Simulation summary

Compound & Symmetry & System & Method & Result & experiment \\
\hline
BCCa2F3 & P4/mbm & - & r²SCAN+rVV10 & total magnetic moment per atom 0.0 μB/atom & - \\
FNTh & R-3m & - & HSE06 hybrid DFT & volume 16 Å3/atom & - \\
LiBaBS3 & P21/c & - & r²SCAN+rVV10 & volume 21 Å3/atom & volume = 21.44 Å³/atom (diffraction) \\
LiP2Pa & P2_1/c & - & r²SCAN+rVV10 & formation energy from the elements -1.0 eV atom⁻¹ & - \\
B2Pt3 & P6_3/mmc & without spin polarization & r2SCAN meta-GGA & volume 12 Å3/atom & - \\
K2CuP & Cmcm & temperature: 600, doping: 21 & a constant relaxation time in r²SCAN with spin-orbit coupling & n-type Seebeck coefficient S (CRTA, n = 10²¹ cm⁻³, T = 600 K) -56 uV/K; Seebeck coefficient at 600 K and a hole concentration of 10²¹ cm⁻³ in the constant relaxation time approximation 185 uV/K & - \\
Cs3CuPdS4 & Cmc21 & no spin & r2SCAN meta-GGA & calculated lowest direct bandgap 0.66 eV & - \\
Ba3AgAuO5 & C2/c & - & r2SCAN meta-GGA & formation energy from the elements -1.9 eV atom⁻¹ & - \\